First-principles data

When bulk SnNb2O6 (C2/c) is measured, the band gap is 2.4 eV. According to r²SCAN, the (001) facet of foordite SnNb2O6 (11.1 Å thin film) has a theoretical VBM–CBM gap of 2.47 eV.
According to r²SCAN, the (110) facet of tetragonal PtAg in P4/nmm, tetragonal (7.9 Å thin film) has a theoretical VBM–CBM gap of 0.00 eV.
According to HSE, the (100) facet of orthorhombic AuCu5 in Cmmm, orthorhombic (5.5 Å thin film) has a theoretical VBM–CBM gap of 0.00 eV.
According to HSE, the (10-10) facet of hexagonal MnFeAs in P-62m, hexagonal (16.1 Å thin film) has a theoretical VBM–CBM gap of 0.00 eV.
At the HSE level, triclinic Al4In2N5As in P1, triclinic shows a theoretical VBM–CBM gap of 2.08 eV.
According to vdW-DF3-opt1, orthorhombic Mg2In4AlZnSn4 in I222, orthorhombic has a theoretical VBM–CBM gap of 0.00 eV.
Experiment gives MgTe (phase not stated) a band gap of 3.5 eV (approximate value). At the GGA-PBEsol level, orthorhombic MgTe in Cmc2_1, orthorhombic shows a theoretical VBM–CBM gap of 2.39 eV.
At the HSE06+D3(BJ) level, monoclinic Cu4Sb4Se3STe4 in Pm, monoclinic shows a theoretical VBM–CBM gap of 0.84 eV.
According to sX-LDA, the (11-20) facet of rhombohedral InSbTe2 in R3m, rhombohedral (4.3 Å thin film) has a theoretical VBM–CBM gap of 1.16 eV.
At the PBEsol+DMFT level, the (100) facet of tetragonal TaMnPt2 in I4/mmm, tetragonal (5.8 Å thin film) shows a theoretical VBM–CBM gap of 0.00 eV.
At the GGA-PBEsol level, the (11-20) facet of trigonal SrCaAu2Ga2 in P-3m1, trigonal (9.1 Å thin film) shows a theoretical VBM–CBM gap of 0.00 eV.
At the HSE level, monoclinic Ta3Ru4Ga in C2/m, monoclinic shows a theoretical VBM–CBM gap of 0.00 eV.
According to HSE, the (010) facet of orthorhombic LaRu2B2 in Fddd, orthorhombic (6.8 Å thin film) has a theoretical VBM–CBM gap of 0.00 eV.
At the r²SCAN level, the (11-20) facet of rhombohedral HfTaNb2C4 in R3m, rhombohedral (6.3 Å thin film) shows a theoretical VBM–CBM gap of 0.00 eV.
At the GGA-PBEsol level, tetragonal CuCdHgAlS4 in I-4, tetragonal shows a theoretical VBM–CBM gap of 0.54 eV.
According to HSE, the (101) surface of Ti4CoBi2 in I4/mcm (6.5 Å film) has a theoretical VBM–CBM gap of 0.00 eV.